D022 titanium trialuminide
functional: r2SCAN
bulk elastic modulus: 115 GPa
experiment: bulk modulus = 105.6 GPa (tI8, polycrystal, average of single-crystal constants)

Sn<sub>7</sub>S<sub>2</sub>Se<sub>2</sub>Te<sub>3</sub> (C2/m)
functional: PET-OMAD-S (machine-learned potential)
volume per atom: 27.5 Å³/atom

Ni<sub>10</sub>Mg<sub>2</sub>As<sub>3</sub>P (C2), (010)-plane biaxial strain: +3%, cell clamped out of plane
functional: HSEsol
DOS near E<sub>F</sub> (about ±0.4 eV): 0.393 states/eV per atom
strain-induced change in total energy: 23.54 meV per atom
⟨σ<sub>∥</sub>⟩ (tension positive): 9.296 GPa

Y<sub>3</sub>Si (R-3m)
functional: PET-OMat-S (machine-learned potential)
volume per atom: 29.3 Å³/atom

AuW<sub>4</sub>GeC<sub>2</sub> (P-6m2)
functional: r2SCAN
frequency of the lowest Γ-point optical mode (negative values denote imaginary frequencies): 57.56 1/cm

Pt<sub>2</sub>Hf<sub>2</sub>S<sub>3</sub>Se<sub>5</sub> (P3m1), +1% uniaxial deformation along [1-100]
functional: r2SCAN+D3(BJ)
computed E<sub>g</sub>: 0.44 eV

Rh2RuAl4 (R3m), +2% biaxial strain in the (0001) plane, other dimensions held
functional: r2SCAN+rVV10
remark: doubtful: the average over energy may be far from the value at the Fermi level itself, and can even change the other way
DOS near E<sub>F</sub> (about ±0.2 eV): 0.663 states/eV per atom

TiBaAs<sub>2</sub>O<sub>8</sub> (P-3)
functional: HSE06
computed E<sub>g</sub>: 4.46 eV

C<sub>10</sub>H<sub>18</sub>Br<sub>2</sub>N<sub>4</sub>S<sub>2</sub>Sn (P-1)
functional: r2SCAN+D3(BJ)
volume per atom: 11.1 Å³/atom
experiment: volume = 11.75 Å³/atom (293 K, diffraction)

uranium digermanide (Cmmm), ε<sub>biax</sub> = +1.5% in the (100) plane
functional: PBEsol
a-axis lattice constant: 3.992 Å
b-axis length: 13.83 Å
c lattice constant: 4.240 Å
mass density: 10.88 g cm⁻³
average nearest-neighbor distance ⟨d<sub>NN</sub>⟩: 2.837 Å
shortest bond length from U to its first coordination sphere: 2.865 Å
experiment: UGe2 (Cmmm): a = 3.997, b = 15.039, c = 4.087 Å (on the paper's own axes)

Sr3Sb2P (P-62m)
functional: r2SCAN
formation energy: -1.17 eV atom⁻¹

Cu<sub>2</sub>AgNi<sub>3</sub>Sb<sub>2</sub> (R3m)
functional: r2SCAN
formation energy: 0.11 eV atom⁻¹

E-phase NiTiSi, +1% uniaxial deformation along [100]
functional: PBEsol
computed E<sub>g</sub>: 0.00 eV

Pt<sub>6</sub>WMoGe<sub>8</sub> (R3)
functional: MACE-MPA-0 (machine-learned potential)
remark: without LO-TO splitting
ω<sub>max</sub>(Γ): 199 1/cm

ZnPb<sub>3</sub>STe<sub>3</sub> (R3m)
functional: EV93
electron band mass: 0.54 m_e

calcium nitride (C2/m)
functional: PBEsol
volume per atom: 16.8 Å³/atom

germanium dioxide (C2/m), -0.5% uniaxial deformation along [001]
functional: HSE06
electron band mass: 0.50 m_e

Cd<sub>2</sub>SnSTe<sub>2</sub> (P-3m1), fixed SnGe<sub>2</sub>STe<sub>2</sub> cell
functional: LDA
DOS near E<sub>F</sub> (about ±0.2 eV): 0.171 states/eV per atom

Ni<sub>2</sub>Co (Cmcm)
functional: MACE-MPA-0 (machine-learned potential)
volume per atom: 11.0 Å³/atom

Al<sub>2</sub>Au<sub>3</sub>Sr (P6/mmm)
functional: PBEsol+D3(BJ)
formation energy: -0.57 eV atom⁻¹

VBiSe<sub>4</sub> (C2/m)
functional: HSE06+D3(BJ)
largest local magnetic moment (spin contribution): 1.649 Bohr magnetons

zinc oxide (R3m), (10-10)-plane biaxial strain: -3%, cell clamped out of plane
functional: PBEsol
directional harmonic mean hole mass ⟨1/m<sub>h</sub>*⟩⁻¹: 0.423 m_e
strain-induced change in total energy: 23.30 meV per atom
⟨σ<sub>∥</sub>⟩ (tension positive): -10.74 GPa
experiment: unstrained ZnO (P63mc): hole mass = 0.59 m_e (overall value)

Tl<sub>2</sub>BaSe<sub>2</sub>O<sub>8</sub> (R-3m)
functional: HSE06
volume per atom: 17.8 Å³/atom

Co<sub>5</sub>O<sub>8</sub> (F-43m)
functional: PET-OMat-S (machine-learned potential)
volume per atom: 10.2 Å³/atom

Ga5AlN2P4 (P3m1)
functional: HSE06
computed E<sub>g</sub>: 0.00 eV

dinickel nitride (Pbcn), fixed Mn<sub>2</sub>N cell
functional: LDA
DOS near E<sub>F</sub> (about ±0.4 eV): 0.994 states/eV per atom

infinite-layer NiSrO<sub>2</sub>
functional: PBEsol+DMFT
largest local d moment surviving at long times in the paramagnet: 1.772 Bohr magnetons
maximum short-time (τ = 0) d-shell moment: 1.841 Bohr magnetons

vanadium monotelluride (Cmcm)
functional: HSE06
largest local magnetic moment (spin contribution): 2.432 Bohr magnetons

Hf6AlGaN2 (Amm2), +1.6% uniaxial strain along [001]
functional: r2SCAN
DOS near E<sub>F</sub> (about ±0.2 eV): 0.453 states/eV per atom
strain-induced change in total energy: 2.315 meV per atom
tension-positive uniaxial stress: 2.852 GPa

PtSnVS<sub>6</sub> (P3m1)
functional: LDA
largest local magnetic moment (spin contribution): 1.072 Bohr magnetons

PbInTi<sub>4</sub>N<sub>2</sub> (P-6m2)
functional: r2SCAN
formation energy: -1.13 eV atom⁻¹

Ni<sub>8</sub>Hf (I4/mmm)
functional: r2SCAN
DOS near E<sub>F</sub> (about ±0.2 eV): 0.940 states/eV per atom
electron spin polarization in an energy window around E<sub>F</sub>: -67.76 %
largest local magnetic moment (spin contribution): 0.540 Bohr magnetons